{"formula": "AgCuAl2", "sg": "P-3m1", "xc": "AM05", "cell volume per atom [Å^3/atom]": 16.5}
{"formula": "CoNiAl2", "sg": "P4/mmm", "xc": "PBE", "cell volume per atom [Å^3/atom]": 11.9}
{"formula": "CaMgTe2Se8", "sg": "I-4", "xc": "PET-MAD-S 1.6 (machine-learned potential)", "cell volume per atom [Å^3/atom]": 26.5}
{"formula": "MoPtNiAl3", "sg": "Amm2", "case": "-2.4% strain applied along the [100] axis", "xc": "PBEsol", "cell volume per atom [Å^3/atom]": 13.7}
{"formula": "anatase (titanium dioxide)", "case": "(100) in-plane biaxial strain of -3%", "xc": "Buckingham (force field)", "cell volume per atom [Å^3/atom]": 10.8, "expt.": "unstrained TiO2 (I41/amd): volume = 11.37 Å³/atom (298 K, diffraction)"}
{"formula": "In2AlAsSb2", "sg": "P3m1", "case": "(0001) in-plane biaxial strain of +0.8%", "xc": "PBEsol", "cell volume per atom [Å^3/atom]": 30.9}
{"formula": "NiPt", "sg": "Pm-3m", "xc": "r²SCAN", "cell volume per atom [Å^3/atom]": 12.9}
{"formula": "rutile tungsten dioxide", "xc": "r²SCAN", "cell volume per atom [Å^3/atom]": 11.0, "expt.": "WO2 (P21/c): volume = 11.09 Å³/atom (diffraction)"}
{"formula": "Ru (ruthenium)", "sg": "Fm-3m", "xc": "PET-MAD-S 1.6 (machine-learned potential)", "cell volume per atom [Å^3/atom]": 13.6, "expt.": "Ru (P63/mmc): volume = 13.55 Å³/atom (diffraction)"}
{"formula": "Cd2HgSTe2", "sg": "Imm2", "case": "+0.8% strain applied along the [001] axis", "xc": "LDA", "cell volume per atom [Å^3/atom]": 30.4}
{"formula": "NiCu2Ag", "sg": "P4/mmm", "xc": "PET-OMat-S (machine-learned potential)", "cell volume per atom [Å^3/atom]": 13.0}
{"formula": "BaCaTi2O6", "sg": "P4/mmm", "case": "P4/mmm configuration, 67% heteroatomic pairs", "xc": "MACE-MPA-0 (machine-learned potential)", "cell volume per atom [Å^3/atom]": 12.4}
{"formula": "Al3P2As", "sg": "P3m1", "xc": "PBE", "cell volume per atom [Å^3/atom]": 21.7}
{"formula": "GeSi3O8", "sg": "C2", "case": "-3% strain applied along the [001] axis", "xc": "LDA", "cell volume per atom [Å^3/atom]": 12.6}
{"formula": "Al2PSb", "sg": "P4/mmm", "case": "under 6 GPa pressure", "xc": "PBEsol", "cell volume per atom [Å^3/atom]": 18.6}
{"formula": "Au2In", "sg": "P63/mmc", "xc": "MACE-MPA-0 (machine-learned potential)", "cell volume per atom [Å^3/atom]": 19.8}